Computed values

CaNiRuB2 (I-4m2); r²SCAN; volume per atom: 13.7 Å³/atom
HfTaC2 (R-3m); r2SCAN+rVV10; volume per atom: 11.7 Å³/atom
Ni4Cu3Si (I4/mmm); r²SCAN; volume per atom: 10.8 Å³/atom
Sc3AlC4 (Immm); GGA-PBEsol; volume per atom: 11.3 Å³/atom
HfCuSiAs (P4/nmm); GGA-PBEsol; volume per atom: 15.5 Å³/atom
HfGeTe4 (Cmc2_1); vdW-DF3-opt2; volume per atom: 29.1 Å³/atom; vs measured: volume 29.03 Å³/atom (290 K, diffraction)
Ho2SBr2 (R-3m); rev-vdW-DF2; volume per atom: 25.4 Å³/atom
TaOs2 (I41/amd); r²SCAN; volume per atom: 15.3 Å³/atom
TbZnSbO (P4/nmm); r²SCAN; volume per atom: 19.6 Å³/atom
Sr2GeO4 (P2_1/c); HSE; volume per atom: 15.0 Å³/atom
Li2Ni3F8 (P4_332); r²SCAN; volume per atom: 11.2 Å³/atom
ZnIn2SnN4 (I-42m); r²SCAN; volume per atom: 14.5 Å³/atom